DFT results

Ag2Mn3(P2O7)2 (P-1)
functional: r2SCAN+U
atomic volume: 11.9 Å³ per atom
expt.: volume 12.12 Å³/atom (diffraction)

BaCu₃O₄ (Cmmm)
functional: DFT-r2SCAN
atomic volume: 14.9 Å³ per atom
expt.: volume 14.97 Å³/atom (diffraction)

Ti₂Mn (I4/mmm)
functional: DFT-r2SCAN
atomic volume: 14.7 Å³ per atom

HoMn₂Al₂C (P4/mmm)
functional: DFT-r2SCAN
atomic volume: 14.2 Å³ per atom

Bi₃SbS₆ (P2₁/m)
functional: DFT-HSE06
atomic volume: 26.0 Å³ per atom

CsCl-type CoSi
functional: DFT-r2SCAN
atomic volume: 10.6 Å³ per atom

Hf₃NbC₄ (R-3m)
functional: DFT-r2SCAN
atomic volume: 12.2 Å³ per atom

Rb₂InGe₄As₇ (Cm)
functional: r2SCAN+rVV10
atomic volume: 27.6 Å³ per atom

Sb₂AsSe₂ (C2/m)
functional: r2SCAN+rVV10
atomic volume: 26.6 Å³ per atom

Sr3Ga2O6 (I4/mmm)
functional: r2SCAN0
atomic volume: 13.3 Å³ per atom

delafossite AgScO2 (R-3m)
functional: DFT-r2SCAN
atomic volume: 13.8 Å³ per atom

TiV5 (P-1)
functional: DFT-r2SCAN
atomic volume: 14.0 Å³ per atom

HfVO4 (P2/c)
functional: DFT-r2SCAN
atomic volume: 10.3 Å³ per atom

CrVO4-type VPO₄ (Cmcm)
functional: r2SCAN+U
atomic volume: 10.8 Å³ per atom
expt.: volume 10.65 Å³/atom (diffraction)

BaAl2Ge2 (P-3m1)
functional: DFT-r2SCAN
atomic volume: 24.8 Å³ per atom
expt.: BaAl2Ge2 (I4/mmm): volume 23.56 Å³/atom (diffraction)

ordered ZnSnSb₁.₅P₀.₅ (C2)
functional: r2SCAN+rVV10
atomic volume: 28.6 Å³ per atom

CaFe2Si4O12 (C2)
functional: r2SCAN+U
atomic volume: 11.3 Å³ per atom

Mo4N3 (Imm2)
functional: DFT-r2SCAN
atomic volume: 10.8 Å³ per atom

Chevrel phase LuMo₆S₈
functional: DFT-r2SCAN
atomic volume: 18.0 Å³ per atom

Ba2HfTiO6 (P4mm)
functional: DFT-r2SCAN
atomic volume: 13.8 Å³ per atom

Ba₃Fe₂O₆ (I4/mmm)
functional: r2SCAN+U
atomic volume: 15.6 Å³ per atom

BaP8 (P-1)
functional: DFT-r2SCAN
atomic volume: 22.5 Å³ per atom

FeNiAs (Pm)
functional: DFT-r2SCAN
atomic volume: 12.9 Å³ per atom

KAg₉Al₂ (I4₁/amd)
functional: DFT-r2SCAN
atomic volume: 19.3 Å³ per atom

MnCo₃Ga₄ (I4/mmm)
functional: DFT-r2SCAN
atomic volume: 12.3 Å³ per atom

Cd₃Ga₂S₆ (R3)
functional: r2SCAN+rVV10
atomic volume: 24.0 Å³ per atom

La₃Ni₂In₃ (P-62m)
functional: DFT-r2SCAN
atomic volume: 25.1 Å³ per atom

La₃BiO₆ (R-3)
functional: DFT-r2SCAN
atomic volume: 18.1 Å³ per atom

rhombohedral LaFeO3 (R-3c)
functional: DFT-HSE06
atomic volume: 12.1 Å³ per atom
expt.: LaFeO3 (Pnma): volume 12.14 Å³/atom (275 K, diffraction)

Mn₅Ge (Cmmm), without spin polarization
functional: DFT-r2SCAN
atomic volume: 11.0 Å³ per atom

wurtzite ZnS (P63mc)
functional: DFT-r2SCAN
atomic volume: 19.6 Å³ per atom
expt.: volume 19.81 Å³/atom (diffraction)

Cu₃Ga (P6₃/mmc)
functional: DFT-r2SCAN
atomic volume: 12.1 Å³ per atom